First-principles data

Ga3As2Sb (I-4m2), (100) face, 8.4 Å thick film by HSE06 hybrid DFT → calculated lowest direct bandgap 1.350 eV
wurtzite AlN (P63mc), (10-10) surface, 10.8 Å film by r2SCAN meta-GGA → calculated lowest direct bandgap 3.205 eV [observed: bulk AlN (P63mc): band gap = 6.0 eV (direct)]
zincblende ZnSe (F-43m), (110) face, 11.9 Å thick film by DFT (PBEsol) → calculated lowest direct bandgap 1.707 eV [observed: bulk ZnSe (sphalerite, F-43m): band gap = 2.58 eV (at Γ)]
WZ InP, (10-10) face, 10.8 Å thick film by r2SCAN meta-GGA → calculated lowest direct bandgap 1.430 eV [observed: InP (P63mc): band gap = 1.42 eV (nanostructure, 300 K, photoluminescence)]
CuPt-ordered InGaP2 (R3m), (11-20) surface, 6.0 Å film by HSE06@PBE → calculated lowest direct bandgap 1.327 eV [observed: bulk InGaP2 (CuPt-ordered, R3m): band gap = 1.8 eV (298 K, approximate, spontaneously ordered sample)]
ScSbTe3 (P2/m), 2D sheet, 3-layer-thick film by DFT-LDA → calculated lowest direct bandgap 0.618 eV
Bi2O2S (I4/mmm) by DFT (PBE) → calculated lowest direct bandgap 1.646 eV
portlandite CaH2O2, 2D sheet, 3-layer-thick film by HSE06@PBE → calculated lowest direct bandgap 5.344 eV